We ran HSE06 on PbTa7O19 in C2 and found that its computed smallest direct band-gap energy E_g,dir is 2.31 eV.
When NbSiSe3 in R-3 (scheme: MBD-FI, parts: layers) is calculated with HSE06+MBD-FI (on r2SCAN+rVV10's structures), the interlayer binding energy (HSE06+MBD-FI) is 17.7 meV/Å^2.
When K2Li13CuSi4O16 in C2/m, no. 12 is calculated with r2SCAN, the D_calc is 2.64 g/cm^3, the energy relative to competing phases is 27 meV atom⁻¹ and the cohesion energy is 4.94 eV atom⁻¹.
When the (130) surface of Cd2I3Br in Cmc21 is calculated with r2SCAN, the surface energy σ is 0.09 J/m2.
When CaReO4 in I41/a is calculated with r2SCAN, the ΔE_f is -2.36 eV atom⁻¹.
We ran r2SCAN on WSi2P4 in R3m and found that its average volume per atom is 19.1 Å³/atom.
When InGa2F9 in P-3c1, no. 165 is calculated with r2SCAN, the average volume per atom is 12.4 Å³/atom.
We ran r2SCAN on CoPd in P-3m1, no. 164 (remark: the magnetic order is undecided) and found that its largest atomic magnetic moment is 2.10 μ_B, its μ_0M is 1.02 T, its Fermi-level spin polarization magnitude is 65 % and its ferromagnetic stabilization energy relative to the lowest competing magnetic order is 4 meV per magnetic atom. In the lab, Co0.5Pd0.5 (alloy, Fm-3m) shows an ordered moment of 1.97 μB (for Co, magnetic diffuse neutron scattering). In the lab, CoPd (phase not stated) shows a saturation moment per atom of 1.16 μB.
We ran r2SCAN on the Cu2Ni8Te9 (110) surface in P4, no. 75 (slab: large) and found that its r²SCAN ΔE_ads(H) is -0.79 eV.
We ran r2SCAN on FeIr in Pm-3m, no. 221 and found that its ΔE_f is -0.20 eV atom⁻¹.
When the TiTa3N4 (11-20) surface in P-6m2, no. 187 is calculated with r2SCAN, the surface energy σ is 2.73 J/m2.
When KIn3Cl4 in R3m, no. 160 is calculated with r2SCAN+rVV10, the magnetic moment is 0.00 μ_B/atom.